| Formula | Space group | System | measured | Theory | Remark | Result |
|---|---|---|---|---|---|---|
| Sr<sub>2</sub>CdO<sub>2</sub>Br<sub>2</sub> | #12 | - | - | r2SCAN+D3(BJ) | doubtful | hole mass (harmonic mean over directions) 2.197 m_e |
| Ca<sub>3</sub>MgAsSe<sub>2</sub>Cl | #71 | - | - | WC | doubtful: it includes the strain energy of another functional's geometry | formation energy -1.67 eV/atom |
| NaAuBaTeSe | #3 | uniaxial [010] strain of -2.4%, laterally clamped | - | r2SCAN meta-GGA | - | static dielectric constant 10.9 |
| LaPd<sub>2</sub>Al | #166 | - | - | r2SCAN meta-GGA | - | volume 20.9 Å³/atom |
| ScAuGe | F-43m | -1.6% uniaxial strain along [111] | - | r2SCAN meta-GGA | - | energy relative to the unstrained cell 2.646 meV/atom; uniaxial stress, positive in tension -2.552 GPa |
| HfAgZn | P4/nmm | - | - | r2SCAN meta-GGA | - | resistivity from phonons at 300 K (in the basal plane) 25.81 μΩ cm; resistivity from phonons at 300 K (along c) 26.59 μΩ cm; electron-phonon coupling constant λ 0.448; electrons' mean free path at 300 K 5.710 nm |
| ScTlSnBr<sub>6</sub> | #149 | uniaxial strain ∥ [1-100]: +1.5% | - | DFT (PBEsol) | - | calculated band gap 2.41 eV |
| TiAu3 | P4/mmm | - | - | EAM (force field) | - | shear modulus (Hill average) 25.47 GPa; Young's modulus (Hill average) 72.05 GPa; elastic constant C11 186.6 GPa; elastic constant C12 102.1 GPa; elastic constant C13 132.5 GPa; elastic constant C33 159.9 GPa |
| stannic oxide | #164 | - | SnO2 (rutile, P42/mnm): highest zone-centre phonon 776 cm⁻¹ (single crystal, B2g, Raman) | DFT-LDA | without LO-TO splitting | highest zone-center phonon frequency 496 cm-1 |
| Zr<sub>4</sub>Ag<sub>4</sub>Al<sub>3</sub>Ga | #44 | - | - | r2SCAN meta-GGA | - | volume 18.5 Å³/atom |
| magnesium telluride | #216 | - | MgTe (P63mc): volume 33.00 Å³/atom (diffraction) | AM05 | - | volume 33.9 Å³/atom |
| trigonal Li3CeBi2 | P-3m1 | (10-10) biaxial strain, ε = +0.75% | - | DFT (PBEsol) | without LO-TO splitting | highest zone-center phonon frequency 366 cm-1 |
| Ba<sub>4</sub>SSe<sub>3</sub> | #123 | - | - | HSE06 hybrid DFT | - | volume 35.6 Å³/atom |
| Cu<sub>2</sub>SnSiO<sub>6</sub> | #25 | constrained to the Cu<sub>2</sub>SnGeO<sub>6</sub> lattice | - | v2-sregTM | - | net magnetic moment 0.20 μB/atom |
| Sr<sub>3</sub>Sc<sub>2</sub>O<sub>5</sub>S | #123 | - | - | r2SCAN meta-GGA | - | volume 16.2 Å³/atom |
| PbGa<sub>2</sub>Te<sub>4</sub> | #66 | - | - | DD-PBE0 | - | calculated band gap 1.08 eV |
| La<sub>2</sub>HfZrGe<sub>2</sub> | #71 | - | - | r2SCAN meta-GGA | - | volume 25.3 Å³/atom |
| Mg2ScTi3C2Sn2 | Fmmm | - | - | DFT (PBEsol) | - | bulk modulus 120 GPa |
| CsTaOBr2Cl2 | C2, no. 5 | - | - | r2SCAN meta-GGA | - | formation energy -2.02 eV/atom |
| beta-Ga2Se3 | Cc | +0.8% biaxial strain in the (001) plane | - | DFT-LDA | - | energy relative to the unstrained cell 0.860 meV/atom; mean in-plane stress, positive in tension 0.694 GPa |
| PdPtBr<sub>6</sub> | #148 | - | - | DFT (PBEsol) | - | elastic constant C44 8.27 GPa; Poisson's ratio (Hill average) 0.371; longitudinal speed of sound in a polycrystal 2.820 km/s; transverse speed of sound in a polycrystal 1.276 km/s; elastic Debye temperature 147.9 K |
| kesterite CZTSe | #82 | under 1.5 GPa | Cu2ZnSnSe4 (I-42m) at ambient pressure: volume 22.93 Å³/atom (diffraction) | DFT (PBEsol) | - | volume 22.2 Å³/atom |
| ScRhCuSi | #216 | - | - | PET-OMAD-S (machine-learned potential) | - | volume 14.0 Å³/atom |
| NiAs-type scandium monotelluride | #194 | - | - | OFR2 | - | calculated band gap 0.00 eV |
| Fr<sub>3</sub>CsPt<sub>2</sub>H<sub>4</sub> | #38 | under biaxial strain of +3% in the (100) plane | - | DFT (PBEsol) | - | energy relative to the unstrained cell 4.587 meV/atom; mean in-plane stress, positive in tension 0.869 GPa |
| AuAl<sub>2</sub>S<sub>3</sub>I | #8 | - | - | DFT-LDA | doubtful: it includes the strain energy of another functional's geometry | formation energy -0.83 eV/atom |
| Mg2In3 | R-3m | - | - | r2SCAN meta-GGA | - | lowest optical phonon at the zone centre (negative if imaginary) 41.96 cm⁻¹ |
| AgAuTe2 | C2/m | - | - | HISS | doubtful: it relaxed to a cell whose proportions differ from the given one's by over 8%; without LO-TO splitting | highest zone-center phonon frequency 185 cm-1 |
| CaMgSb | #139 | - | - | DFT (PBEsol) | without LO-TO splitting | highest zone-center phonon frequency 246 cm-1 |
| CoAlGe | #129 | under biaxial strain of +1% in the (110) plane | - | PET-OMat-S (machine-learned potential) | without LO-TO splitting | highest zone-center phonon frequency 332 cm-1 |
| tin(IV) selenide | #166 | under 4.5 GPa | SnSe2 (trigonal, P-3m1) at ambient pressure: density 6.01 g/cm³ | r2SCAN+rVV10 | - | lattice constant a 3.758 Å; lattice constant c 17.63 Å; density 6.394 g/cm³; mean distance to the nearest neighbour 2.678 Å; shortest distance from Se to its first shell of neighbours 2.678 Å; longest distance from Se to its first shell of neighbours 2.678 Å |
| In<sub>2</sub>GaAlSb<sub>4</sub> | #8 | - | - | MVS | doubtful | mean electron effective mass 0.19 m_e |